Computed values

According to vdW-DF2, c-trizirconium tetranitride has a heat of formation of -1.53 eV/atom. At the BLYP level, hexagonal MnPtGa (P63/mmc) shows a heat of formation of -0.39 eV/atom. At the DFT (r2SCAN) level, vacancy-ordered double perovskite Cs2TeBr6 (Fm-3m) shows a heat of formation of -1.25 eV/atom. At the DFT-PBEsol level, tetrapotassium hexaniobate (Pna21) shows a heat of formation of -2.63 eV/atom. According to BLYP, VAu2 (Cmcm) has a heat of formation of -0.05 eV/atom. When NdB4 (P4/mbm) is measured, the formation enthalpy is -266 kJ/mol (give or take 0.016, at 298 K). At the r2SCAN+D3 level, neodymium tetraboride (P4/mbm) shows a heat of formation of -0.65 eV/atom. At the vdW-DF-cx level, silver orthovanadate (C2/c) shows a heat of formation of -1.13 eV/atom. Experimentally, PbSiO3 (P2/c) has a formation enthalpy of -274.97 kcal/mol (298 K, crystalline). At the DFT-PBEsol level, alamosite (lead(II) metasilicate) shows a heat of formation of -2.21 eV/atom. At the DFT-PBEsol level, caesium antimony bromide (P-3m1) shows a heat of formation of -1.19 eV/atom. At the HSEsol level, CsTmCdTe3 (Cmcm) shows a heat of formation of -1.24 eV/atom. In experiments on PdSn2 (I41/acd), the formation enthalpy is -150 kJ/mol (at 300 K, by direct drop calorimetry). At the PBE0 level, alpha-PdSn2 shows a heat of formation of -0.43 eV/atom. When ZnS (cubic, F-43m) is measured, the formation enthalpy is -205.2 kJ/mol (298 K). According to RPBE, wurtzite zinc monosulfide has a heat of formation of -0.78 eV/atom.